First-principles data

Task: estimate the optB88-vdW result for hexagonal ordered Na₀.₅Li₀.₅O (P6₃/mmc, No. 194).
Answer: theoretical lowest direct bandgap 2.474 eV

Task: estimate the MACE-MPA-0 (machine-learned potential) result for rhombohedral B2 Mg1 O6 Ti1 (R3̄, No. 148).
Answer: cell volume per atom 9.4 Å3/atom

Task: estimate the PBE result for cubic Al1 Cu1 Ni1 (F4̄3m, No. 216).
Answer: DOS within ~0.2 eV of EF 0.568 states/eV per atom and mean Fermi velocity ⟨vF⟩ 6.861 10⁵ m/s

Q: What does SevenNet-0 (machine-learned potential) give for tetragonal C2 Ca3 Sn2 Zr3 (P4̄m2, No. 115) (+1% biaxial strain parallel to (100))?
A: The cell volume per atom is 21.3 Å3/atom.

Task: estimate the PBE+U result for orthorhombic B2 Fe1 Na4 O6 (Pnnm, No. 58).
Answer: maximum local spin moment 3.750 μ_B

Experiment gives Os (P63/mmc) a volume of 13.98 Å³/atom (diffraction).
Q: What does PET-OMAD-S (machine-learned potential) give for hexagonal Os (osmium) (P6₃/mmc, No. 194)?
A: The cell volume per atom is 13.9 Å3/atom.

Task: estimate the HSE06 result for tetragonal O1 Sb2 Se2 (P4/nmm, No. 129) (remark: doubtful: the gap is so narrow that the bands may be crossed or inverted).
Answer: theoretical bandgap 0.12 eV

Task: estimate the BLYP result for tetragonal Bi1 Ca2 O6 Ta1 (P4/mmm, No. 123).
Answer: theoretical bandgap 0.00 eV